formula; space group; theory; result; experiment
orthorhombic O4 Sn1 Sr2; Cmce, No. 64; HSE06; theoretical least direct gap 4.72 eV; optical gap 4.6 eV (roughly, at an unstated temperature, by optical absorption)
hexagonal Ga1 O3 Sc1; P6_3/mmc, No. 194; HSE06; "theoretical least direct gap 4.82 eV; theoretical band gap with spin-orbit coupling 4.71 eV"; -
Y3CuSiS7; P63; HSE06+D3; "theoretical least direct gap 2.89 eV; density 4.24 g/cm³; energy above competing phases -45 meV/atom"; density 4.069 g/cm³ (hexagonal, X-ray density)
AgAlTe2; I-42d; HSEsol; "theoretical least direct gap 2.09 eV; density 5.44 g/cm³; energy above competing phases -61 meV/atom"; band gap 2.27 eV
cubic Mg1 Mo2 O4; Fd-3m, No. 227; HSE06; "theoretical least direct gap 2.62 eV; theoretical band gap with spin-orbit coupling 2.62 eV; density 5.71 g/cm³; energy above competing phases 121 meV/atom"; -
FeTa2O6; P42/mnm; HSE06; theoretical least direct gap 2.54 eV; -
triclinic Cu1 F6 Pt1; P-1, No. 2; HSE06; "theoretical least direct gap 3.53 eV; theoretical band gap with spin-orbit coupling 3.51 eV"; -
monoclinic Ge1 O5 Sc2; C2/c, No. 15; HSE06; theoretical least direct gap 6.16 eV; -